- stannite copper zinc germanium selenide in I-42m, #121: PBEsol0 volume per atom 21.3 A^3/atom; vs experiment: volume 21.73 Å³/atom (diffraction)
- Cd4BeSeTe4 in I-4m2, #119: PET-OMAD-S (machine-learned potential) (remark: without LO-TO splitting) top zone-centre optical mode 434 cm^-1
- ordered Zn0.25Hg0.75Se in R3m, #160: GGA-PBEsol lowest ω_opt(Γ) (< 0 if imaginary) 19.66 cm^-1
- NaLa2TaS2O4 in P1, #1: GGA-PBEsol (remark: doubtful: the cell and its end members may not have kept one structure) mixing enthalpy with respect to R3 NaLa2TaO6 and R3 NaLa2TaS6 -37.20 meV/atom
- TaNbN in P4/nmm: r²SCAN volumetric mass density 12.17 g/cm^3, average nearest-neighbor distance ⟨dNN⟩ 2.235 Å, unit-cell parameter a 3.134 Å, unit cell dimension c 7.998 Å, average distance from the Nb site to its first coordination shell 2.246 Å
- Mg3HgTe4 in P-43m, at 4 GPa: PBEsol+D3 volume per atom 30.7 A^3/atom
- ordered Ga0.75Al0.25P0.25As0.75 in Pmm2, #25, ε_[010] = -0.75%, uniaxial: PBEsol+D3 calculated smallest direct gap 1.062 eV
- Be2Sn2P3Bi in C2, #5: GGA-PBEsol (remark: doubtful: the gap is so narrow that the bands may be crossed or inverted) calculated smallest direct gap 0.304 eV
- Sr2AlBiO6 in I4/m, #87: GGA-PBEsol (remark: without LO-TO splitting) top zone-centre optical mode 703 cm^-1
- ScTi5 in P-62m, #189: PET-OMAD-S (machine-learned potential) lowest ω_opt(Γ) (< 0 if imaginary) 132.2 cm^-1
- Hf2NbSn in P4/mmm, #123: PET-OMat-S (machine-learned potential) lowest ω_opt(Γ) (< 0 if imaginary) 95.83 cm^-1
- Ni7PdSi4 in I-42m, #121: GGA-PBEsol elastic stiffness coefficient c33 215.7 GPa, elastic stiffness coefficient c44 79.94 GPa, Poisson's ratio (Voigt–Reuss–Hill average) 0.363, speed of sound (longitudinal, polycrystalline) 6.105 km s⁻¹, S-wave velocity of the polycrystalline material 2.834 km s⁻¹, θD from the mean sound velocity 409.7 K